First-principles data

We ran r2SCAN+D3(BJ) on HfZr2S2Te3Se (space group P1, triclinic) (Cm order with 31% unlike pairs) and found that its electronic density of states near the Fermi level (within about 0.4 eV) is 0.159 states/eV per atom and its energy relative to the Cm ordering with 44% unlike pairs is 0.985 meV atom⁻¹.
We ran HSE06 on Na2Li2RhO4 (space group C2/m, monoclinic) (remark: doubtful: it includes the strain energy of another functional's geometry) and found that its E_f is -1.46 eV per atom.
When SiSbTe3 (space group P1) is calculated with OFR2 (remark: doubtful: it includes the strain energy of another functional's geometry), the energy relative to the Cm ordering with 33% unlike pairs is -4.590 meV atom⁻¹.
When Ir2Ag3 (space group R-3m, rhombohedral) is calculated with SevenNet-l3i5 (machine-learned potential), the elastic stiffness coefficient c44 is 17.43 GPa, the ν_H is 0.384, the speed of sound (longitudinal, polycrystalline) is 3.774 km/s, the v_t (polycrystal) is 1.638 km/s and the Θ_D (elastic) is 216.5 K.
When Tl2PdF3Cl (space group Amm2, orthorhombic) is calculated with PBEsol, the lowest zone-center optical phonon frequency (negative if imaginary) is 25.56 cm-1.
We ran TPSS on NiGe (space group P2_13, cubic) (+2% uniaxial strain along [111]) (remark: doubtful: the average over energy may be far from the value at the Fermi level itself, and can even change the other way) and found that its electronic density of states near the Fermi level (within about 0.2 eV) is 0.415 states/eV per atom.
We ran WC+SOC on Mg4Hf4Cu3AgAu4 (space group P-43m) and found that its electronic density of states near the Fermi level (within about 0.4 eV) is 0.465 states/eV per atom.
We ran rMS-RPBEl on Cr2Nb2C3 (space group C2/m, monoclinic) and found that its electronic density of states near the Fermi level (within about 0.2 eV) is 0.525 states/eV per atom.
When LiAlSe2 (space group I-42d, tetragonal) is calculated with HSE06, the calculated min. direct gap is 3.995 eV and the hole conductivity effective mass (directional harmonic mean) is 0.564 m_0. In experiments on LiAlSe2 (Pna21), the band gap is 3.6 eV (powder, optical band gap).
When Zr4Ga3Al (space group Pmm2, orthorhombic) is calculated with PBEsol, the Θ_D (elastic) is 395.3 K.
When MgC2 (space group P4_2/mnm, tetragonal) (+1.6% biaxial strain in the (001) plane) is calculated with r2SCAN, the strong-absorption onset (α = 10 μm⁻¹) is 4.949 eV, the optical reflectance for 589 nm light is 13.19 %, the real refractive index (589 nm) is 2.140, the extinction coefficient k at 589 nm is 0.000, the real refractive index (193 nm) is 2.857 and the extinction coefficient k at 193 nm is 1.904.
When Sr3Bi2Se6 (space group R-3m, rhombohedral) (+2.4% uniaxial strain along [1-100], other dimensions held) is calculated with r2SCAN+D3(BJ), the mean distance to the closest neighbouring atom is 3.017 Å, the minimum distance from Se to its nearest neighbors is 2.883 Å and the longest center-to-vertex distance in the Se coordination polyhedron is 3.163 Å.
We ran PBEsol on BaMn2F6 (space group P-31m, trigonal) and found that its Voigt–Reuss–Hill shear modulus is 18.08 GPa, its Young's modulus (Voigt–Reuss–Hill average) is 49.26 GPa, its elastic stiffness coefficient c11 is 86.81 GPa, its elastic stiffness coefficient c12 is 55.09 GPa, its elastic stiffness coefficient c13 is 48.48 GPa and its elastic stiffness coefficient c33 is 67.09 GPa.
We ran r2SCAN on In2AlN2As (space group P3m1) (+2% biaxial strain in the (0001) plane, other dimensions held) (remark: doubtful) and found that its strain-induced change in total energy is 9.489 meV atom⁻¹.
When H5NCl2 (space group Imm2, orthorhombic) is calculated with HSE06+D3, the cell length a is 5.467 Å, the unit-cell parameter b is 5.944 Å, the c-axis length is 6.858 Å, the mass density is 1.340 g/cm3, the mean distance to the closest neighbouring atom is 1.218 Å and the minimum distance from N to its nearest neighbors is 1.027 Å.
We ran r2SCAN on Ru2PdNi3GeSi2 (space group Ama2, orthorhombic) (at 3 GPa) and found that its cell length a is 7.411 Å, its unit-cell parameter b is 10.06 Å, its c-axis length is 5.894 Å, its mass density is 9.271 g/cm3, its mean distance to the closest neighbouring atom is 2.325 Å and its minimum distance from Pd to its nearest neighbors is 2.518 Å.
We ran PET-MAD-S 1.6 (machine-learned potential) on CuGa2PSe2 (space group I-4m2, tetragonal) and found that its volume per atom is 21.3 Å3/atom.
When Nb2AsP (space group Cm, monoclinic) (+3% uniaxial strain along [001]) is calculated with PBEsol, the volume per atom is 16.5 Å3/atom.
We ran HSE06 on Co6HfTaTiSi6 (space group Fmm2, orthorhombic) (at 10 GPa) and found that its electronic density of states near the Fermi level (within about 0.4 eV) is 0.297 states/eV per atom.
When Ga2Al2As3Sb (space group R3m, rhombohedral) (on the lattice of Ga2Al2P3Sb) is calculated with PET-MAD-S 1.6 (machine-learned potential), the elastic stiffness coefficient c44 is 32.56 GPa, the ν_H is 0.317, the speed of sound (longitudinal, polycrystalline) is 5.251 km/s, the v_t (polycrystal) is 2.718 km/s and the Θ_D (elastic) is 321.3 K.
When HfPd5 (space group Cmmm, orthorhombic) is calculated with HSE06, the calculated energy band gap is 0.00 eV.
We ran HSE06 on SrRuTeO6 (space group P312, trigonal) (-0.75% biaxial strain in the (0001) plane) and found that its perpendicular strain ε_⊥ along the (0001) normal is 0.721 %.
We ran PET-OMAD-S+D3(BJ) (machine-learned potential) on TaNb2VO10 (space group Cm, monoclinic) and found that its volume per atom is 12.9 Å3/atom.
When Au2CuAgIn4Te8 (space group Amm2, orthorhombic) is calculated with rVV10, the calculated energy band gap is 0.00 eV.